Task: estimate the PBE result for the (001) facet of W$_{3}$GeSi$_{5}$ (space group C2, #5) (13.3 Å film).
Answer: work function φ 4.4 eV

Q: What does PBE give for the (0001) facet of Fe$_{3}$Sn (space group P6$_{3}$/mmc, #194) (8.5 Å film)?
A: The work function φ is 4.5 eV.

Experimentally, PbS (Fm-3m) has a work function of 4.8 eV.
Q: What does PBEsol give for the (110) facet of rock salt PbS (10.4 Å film)?
A: The work function φ is 4.3 eV.

Q: What does LDA give for Bi$_{\mathrm{Pt}}$ in a sheet of PtSe$_{2}$ (8.33% Bi)?
A: The work function φ is 5.2 eV.

Q: What does r2SCAN give for the (100) facet of AgCu$_{2}$Al$_{3}$ (space group C2, #5) (6.8 Å film)?
A: The work function φ is 4.5 eV.

Task: estimate the PBE result for the (100) facet of La$_{3}$Ni$_{2}$B$_{2}$N$_{3}$ (space group I4/mmm, #139) (7.4 Å film).
Answer: work function φ 2.6 eV

Q: What does PBEsol give for a (100) film of RhGe (about 9 Å thick, with As for the outermost Ge)?
A: The work function φ is 4.8 eV.

Task: estimate the PBE result for the (11-20) surface of PtAg (space group P-6m2) (5.6 Å film).
Answer: work function φ 4.7 eV

When TaSe2 (P63/mmc) is measured, the work function is 5.5 eV (film, 4 layers, in-situ ultraviolet photoemission).
Q: What does LDA give for a 2D sheet of TaSe$_{2}$ (space group P6$_{3}$/mmc, #194) (1 layer)?
A: The work function φ is 5.6 eV.

Q: What does rev-vdW-DF2 give for a 2D sheet of PbGeCTe (space group R3m, #160) (2 layers) (remark: doubtful)?
A: The work function φ is 3.5 eV.

Task: estimate the PBEsol result for the (100) surface of InAl2Sb3 (space group Imm2) (6.7 Å film).
Answer: work function φ 4.9 eV

Task: estimate the PBEsol result for the (100) surface of SrNi2Ge2 (space group I4/mmm) (6.3 Å film).
Answer: work function φ 3.7 eV

Q: What does PBEsol give for a film with its surfaces parallel to the (010) planes of CoFe (about 8 Å thick ({110} on the underlying cubic axes), with Ru for the outermost Fe)?
A: The work function φ is 5.2 eV.

When the (111) surface of Au (Fm-3m) is measured, the work function is 5.31 eV ((111) face).
Q: What does PBE give for the (111) facet of fcc Au (21.2 Å film)?
A: The work function φ is 5.1 eV.

In the lab, MoO2 (P21/c) shows a work function of 5.9 eV (photoemission spectroscopy).
Q: What does PBE give for the (001) facet of rutile MoO$_{2}$ (space group P4$_{2}$/mnm, #136) (6.4 Å film)?
A: The work function φ is 4.6 eV.

Q: What does PBEsol give for the (11-20) facet of ZrCrCN (space group P3m1, #156) (6.0 Å film)?
A: The work function φ is 3.1 eV.